When unstrained BaTiO3 (P4mm) is measured, the volume is 12.85 Å³/atom (diffraction). When tetragonal barium titanate (+0.5% biaxial strain in the (100) plane) is calculated with WC, the atomic volume is 13 Å3/atom. When Sb2GeO5 (Imm2) is calculated with PBE+D3(BJ), the atomic volume is 16 Å3/atom. When tetragonal Pb3Zr2O7 (No. 139) is calculated with r2SCAN, the atomic volume is 15 Å3/atom. In the lab, BaZnF4 (Cmc21) shows a volume of 14.79 Å³/atom (10 K, diffraction). When orthorhombic barium zinc fluoride (BaZnF4) (No. 36) is calculated with MACE-MPA-0 (machine-learned potential), the atomic volume is 16 Å3/atom. When trigonal VSnS4 (No. 156) (spins alternating (10-10) planes) is calculated with PBE+D3(BJ), the atomic volume is 20 Å3/atom. When trigonal HfZrS4 (No. 164) is calculated with r²SCAN+rVV10, the atomic volume is 23 Å3/atom. When hexagonal Ta2Nb2TiMoN6 (No. 174) is calculated with LDA, the atomic volume is 11 Å3/atom. In experiments on unstrained SnSe2 (P-3m1), the volume is 25.64 Å³/atom (diffraction). When 4H-tin diselenide (No. 186) (-4.5% biaxial strain in the (0001) plane) is calculated with MACE-MPA-0+D3(BJ) (machine-learned potential), the atomic volume is 24 Å3/atom. We ran PET-OMat-S (machine-learned potential) on CaMg9Co2 (P6/mmm) and found that its atomic volume is 22 Å3/atom. We ran CHGNet 0.3.0 (machine-learned potential) on MnCoB2 (Pmn21) (+2.4% uniaxial strain along [001]) and found that its atomic volume is 8 Å3/atom. In the lab, unstrained Pd (Fm-3m) shows a volume of 14.75 Å³/atom (diffraction). We ran MEAM (force field) on Pd (Fm-3m) (+1% biaxial strain in the (001) plane) and found that its atomic volume is 15 Å3/atom. When GeO2 (P42/mnm) is measured, the volume is 9.26 Å³/atom (diffraction). When hexagonal germanium dioxide (GeO2) (No. 182) is calculated with PBE, the atomic volume is 18 Å3/atom. We ran PBEsol on orthorhombic W3Re (No. 71) and found that its atomic volume is 15 Å3/atom. We ran r²SCAN+D3(BJ) on monoclinic Nb2CN (No. 6) and found that its atomic volume is 11 Å3/atom. When ZnNiPCl (I-4m2) is calculated with MACE-MPA-0 (machine-learned potential), the atomic volume is 17 Å3/atom. When orthorhombic Ta2GeTe (No. 44) (-3% biaxial strain in the (010) plane) is calculated with PBEsol, the atomic volume is 18 Å3/atom.